First-principles data

| formula | space group | system | method | remark | volume per atom [Å³ per atom] | experiment |
|---|---|---|---|---|---|---|
| cubic BaClI | #216 | - | MACE-MPA-0 (machine-learned potential) | - | 41 | - |
| rutile-type ZrO2 | P42/mnm | - | MACE-MPA-0 (machine-learned potential) | - | 13 | ZrO2 (P21/c): volume = 11.73 Å³/atom (298 K, diffraction) |
| fluorite-type CoSi$_2$ | #225 | - | DFT (LDA) | - | 12 | volume = 12.87 Å³/atom (diffraction) |
| trigonal ordered Cd$_{0.625}$Hg$_{0.125}$Zn$_{0.25}$Se | #156 | -2% uniaxial strain along [0001] | SevenNet-l3i5+D3(BJ) (machine-learned potential) | - | 27 | - |
| hexagonal Sb$_3$S$_4$ | #176 | - | SevenNet-l3i5 (machine-learned potential) | - | 26 | - |
| trigonal Bi$_6$Te$_5$Se | #156 | +1% uniaxial strain along [1-100] | PBE+D3(BJ) | - | 33 | - |
| monoclinic Ta$_3$VO$_{10}$ | #6 | - | DFT-PBEsol | - | 12 | - |
| modified-fluorite RuO$_2$ | - | - | DFT-PBE | - | 10 | RuO2 (P42/mnm): volume = 10.45 Å³/atom (diffraction) |
| orthorhombic AuCuSn$_2$ | #58 | - | CHGNet 0.3.0 (machine-learned potential) | - | 22 | - |
| tetragonal Fe$_3$Pt$_2$Ni$_3$ | #99 | - | EAM (force field) | - | 12 | - |
| orthorhombic Ba$_2$AuSbS$_4$ | #47 | at 1.5 GPa | PET-OMat-S (machine-learned potential) | doubtful: it relaxed to a cell whose proportions differ from the given one's by over 8% | 29 | - |
| orthorhombic ordered In$_{0.5}$Al$_{0.5}$ | #65 | - | optB86b-vdW | - | 22 | - |
| hexagonal LuCr$_6$Si$_6$ | #191 | - | DFT-PBE | - | 13 | - |
| tetragonal BSb | #129 | - | rev-vdW-DF2 | - | 18 | - |
| hexagonal ordered Hf$_{0.5}$Zr$_{0.5}$ | #187 | - | PET-MAD-S 1.6 (machine-learned potential) | - | 23 | - |
| CoNiCu2 | P4mm | -1.2% biaxial strain in the (001) plane | PET-OMat-S (machine-learned potential) | - | 11 | - |